We ran PBE on Mn2CoAgSb2 (R3m) (-1% uniaxial strain along [11-20]) and found that its calculated band gap is 0.00 eV. When SnGe2SiO8 (Imm2) (at 4 GPa) is calculated with HSE06@PBE, the calculated band gap is 3.93 eV. We ran HSE06@PBE on tetragonal ordered Ba0.5Sr0.5HfO3 (No. 123) and found that its calculated band gap is 5.37 eV. When YScTa2Ga4As4 (C222) (-1% uniaxial strain along [100]) is calculated with r2SCAN, the calculated band gap is 0.00 eV. When hexagonal WSi<sub>2</sub> (P6<sub>2</sub>22, hexagonal) is calculated with AM05, the calculated band gap is 0.00 eV. Experimentally, WSi2 (hexagonal, P6222) has a band gap of 0.4 eV (film, thermal gap from intrinsic region above 800 K, metastable phase, sheet resistivity vs temperature). We ran HSEsol on HfZrGe<sub>2</sub>O<sub>8</sub> (C222, orthorhombic) and found that its calculated band gap is 4.68 eV. When Pb2ZrTiO6 (P4/mmm) is calculated with PBE0, the calculated band gap is 3.58 eV. We ran PBEsol on CaCO<sub>3</sub> (Pnma, orthorhombic) (+2.4% (001) biaxial strain) and found that its calculated band gap is 4.84 eV. We ran PBE0 on oldhamite (CaS) (-1.5% (001) biaxial strain) and found that its calculated band gap is 4.09 eV. In the lab, unstrained CaS (Fm-3m) shows a band gap of 4.4 eV (indirect). We ran HSE06 on HfZrCrN<sub>3</sub> (P3m1, trigonal) and found that its calculated band gap is 0.00 eV. We ran LAK on TaTiN<sub>2</sub> (P-6, hexagonal) (keeping the TaVN<sub>2</sub> lattice) and found that its calculated band gap is 0.00 eV. When LaScSi<sub>2</sub>O<sub>7</sub> (C2, monoclinic) is calculated with PBE, the calculated band gap is 4.60 eV. We ran HSE06@PBE on Hf<sub>3</sub>ZrO<sub>8</sub> (P-4m2, tetragonal) and found that its calculated band gap is 6.41 eV. We ran PBEsol on HfSiO4 (Cmmm) (+4.5% shear strain between [010] and [100]) and found that its calculated band gap is 1.84 eV. In experiments on unstrained HfSiO4 (amorphous), the band gap is 6.0 eV. We ran vdW-DF-C09 on BaCaPd<sub>4</sub>Bi<sub>4</sub> (I4/mmm, tetragonal) and found that its calculated band gap is 0.00 eV. When SnWTe<sub>4</sub> (P-6m2, hexagonal) (biaxially strained by +3% in the (0001) plane, cell otherwise fixed) is calculated with rev-vdW-DF2, the calculated band gap is 0.00 eV. We ran WC on MnVO<sub>4</sub> (P2<sub>1</sub>/c, monoclinic) (+0.8% (010) biaxial strain) and found that its calculated band gap is 0.00 eV. When cubic CsO<sub>4</sub>Cl (+1.6% (001) biaxial strain) is calculated with GLLB-SC, the calculated band gap is 9.83 eV. When MgYAuSn (F-43m, cubic) is calculated with PW91, the calculated band gap is 0.00 eV. When Cs<sub>2</sub>SiF<sub>6</sub> (Fm-3m, cubic) is calculated with PBE0@PBE, the calculated band gap is 10.15 eV. When rock-salt SnS (Fm-3m) (+2% biaxial strain in the (001) plane) is calculated with PBEsol, the calculated band gap is 0.00 eV. In experiments on unstrained SnS (orthorhombic, distorted NaCl), the band gap is 1.09 eV (300 K, direct). When half-Heusler TiCoSb (+2.4% axial strain in the [110] direction) is calculated with PBE0, the calculated band gap is 2.06 eV. We ran LDA on Sn<sub>2</sub>BiNbO<sub>6</sub> (Pmm2, orthorhombic) and found that its calculated band gap is 1.52 eV. We ran PBEsol on wurtzite GaN (P63mc) and found that its calculated band gap is 1.87 eV. Experiment gives it a band gap of 3.39 eV (300 K). We ran HSEsol on Sb2STe2 (R3m) (at 6 GPa) and found that its calculated band gap is 0.17 eV. When HfAuGa (P-6m2) (+1.5% biaxial strain in the (0001) plane) is calculated with PBEsol, the calculated band gap is 0.00 eV. When NaYbS<sub>2</sub> (R-3m, rhombohedral) (+2% axial strain in the [0001] direction) is calculated with LAK (remark: 4f levels left out), the calculated band gap is 3.04 eV. As measured, unstrained NaYbS2 (R-3m) has a band gap of 2.7 eV (optical absorption). We ran PBE on PtS (P4<sub>2</sub>/m, tetragonal) (keeping the PdS lattice) and found that its calculated band gap is 0.21 eV. When unstrained PtS (P42/mmc) is measured, the optical gap is 0.8 eV (298 K). When TaSbO<sub>5</sub> (Pm, monoclinic) is calculated with PBEsol, the calculated band gap is 1.03 eV. When a sheet of Sb2S3 is calculated with HSE06@PBE, the calculated band gap is 1.15 eV. When Ta<sub>3</sub>NbN<sub>4</sub> (C2, monoclinic) (shear strain of +1.12% between the [010] and [100] directions) is calculated with PBE0@PBE, the calculated band gap is 1.55 eV. We ran PBE on Y<sub>2</sub>TaNbO<sub>8</sub> (Immm, orthorhombic) (under 20 GPa) and found that its calculated band gap is 2.53 eV.